First-principles data

Calculations on stannite-type Cu₂HgGeS₄ with PBEsol yield a volume of 19.5 Å³ per atom. As measured, it has a volume of 19.84 Å³/atom (diffraction). Calculations on orthorhombic HfGeO₄ (hafnium germanate) (space group Cmmm, #65) ((001) biaxial strain, ε = -1%) with LAK yield a volume of 10.9 Å³ per atom. Experimentally, unstrained HfGeO4 (I41/a) has a volume of 10.34 Å³/atom (diffraction). With LDA, we obtain for tetragonal ZrTiO₄ (zirconium titanate) (space group I4̄m2, #119) ((001) biaxial strain, ε = +1%) a volume of 12.6 Å³ per atom. With PBE, we obtain for matlockite-type SrFCl (space group P4/nmm) a volume of 20.4 Å³ per atom. As measured, SrFCl (P4/nmm) has a volume of 19.74 Å³/atom (diffraction).